{"formula": "Ni₄AgCuSn₂", "sg": "P4/mmm", "case": "+1% uniaxial strain along [100]", "xc": "PET-OMat-S (machine-learned potential)", "average volume per atom [Å³ per atom]": 14.0}
{"formula": "CdGeNAs", "sg": "P3m1", "case": "on the lattice of CdGeNSb", "xc": "PBE", "calculated band gap E_g [eV]": 0.00}
{"formula": "In2Al3P5", "sg": "Imm2", "xc": "PET-OMAD-S+D3(BJ) (machine-learned potential)", "average volume per atom [Å³ per atom]": 21.7}
{"formula": "CdZn₃S₄", "sg": "P3m1", "case": "-1% biaxial strain in the (0001) plane", "xc": "PBEsol", "cell parameter a [Å]": 3.816, "c-axis length [Å]": 12.82, "volumetric mass density [g cm⁻³]": 4.485, "mean nearest-neighbour distance [Å]": 2.333, "shortest bond length from Cd to its first coordination sphere [Å]": 2.460, "longest Cd–neighbour distance in the first coordination sphere [Å]": 2.495}
{"formula": "1T-tin diselenide", "sg": "P3̄m1", "experiment": "smallest direct gap = 1.62 eV (CdI2 type, single crystal, 300 K, forbidden direct transitions, optical absorption edge)", "xc": "PBE+D3(BJ)", "calculated minimum vertical band gap [eV]": 0.824}
{"formula": "distrontium iridium tetroxide", "sg": "I4/mmm", "experiment": "Sr2IrO4 (I41/acd): volume = 13.89 Å³/atom (diffraction)", "xc": "PET-OMat-S (machine-learned potential)", "average volume per atom [Å³ per atom]": 14.2}
{"formula": "W₃VS₈", "sg": "Imm2", "xc": "LDA", "average volume per atom [Å³ per atom]": 16.6}
{"formula": "BiMn2SbO6", "sg": "R3", "case": "spins alternating (0001) planes", "xc": "PBE", "remark": "doubtful: it includes the strain energy of another functional's geometry", "E − E_FM (FM-initialized reference) [meV per Mn atom]": 115.1}
{"formula": "BiSbSe2Te", "sg": "R3m", "case": "+1.2% biaxial strain in the (0001) plane", "experiment": "unstrained BiSbSe2Te (tetradymite solid solution, R-3m): band gap = 0.3 eV (77 K, scanning tunneling spectroscopy)", "xc": "PBE+D3", "calculated minimum vertical band gap [eV]": 0.306}
{"formula": "Ni₂Cu₃", "sg": "C2/m", "case": "-1% uniaxial strain along [100]", "xc": "r2SCAN", "cell parameter a [Å]": 8.205, "unit-cell parameter b [Å]": 2.495, "c-axis length [Å]": 6.112, "volumetric mass density [g cm⁻³]": 9.345, "mean nearest-neighbour distance [Å]": 2.454, "shortest bond length from Ni to its first coordination sphere [Å]": 2.454}
{"formula": "K₂Y₂S₃O", "sg": "Pm", "xc": "PBE0@PBE", "calculated minimum vertical band gap [eV]": 4.155}
{"formula": "Co₅Cu", "sg": "P6̄2m", "case": "+1.2% uniaxial strain along [1-100]", "xc": "vdW-DF2", "D(E) averaged from about 0.2 eV below to about 0.2 eV above E_F [states/eV per atom]": 0.718, "spin polarisation of the electronic states near the Fermi level [%]": -60.95, "largest atomic spin magnetic moment [μB]": 1.598}
{"formula": "HfSn₃O₈", "sg": "C2/m", "case": "+0.8% biaxial strain in the (001) plane", "xc": "PBE", "effective mass of electrons [m₀]": 0.27}
{"formula": "HfZrN₂", "sg": "P4/mmm", "case": "+3% biaxial strain in the (001) plane", "xc": "PBE", "remark": "without LO-TO splitting", "highest optical phonon frequency at Γ [cm⁻¹]": 514}
{"formula": "WMoN₂", "sg": "P6̄m2", "case": "-1.2% biaxial strain in the (0001) plane", "xc": "PBEsol", "cell parameter a [Å]": 2.798, "c-axis length [Å]": 22.94, "volumetric mass density [g cm⁻³]": 13.15, "mean nearest-neighbour distance [Å]": 2.153, "shortest bond length from N to its first coordination sphere [Å]": 2.142, "longest N–neighbour distance in the first coordination sphere [Å]": 2.176}
{"formula": "Ge₂PBr", "case": "2D form, +1.2% uniaxial strain along a shortest lattice vector", "xc": "PBE", "ionization energy [eV]": 5.52}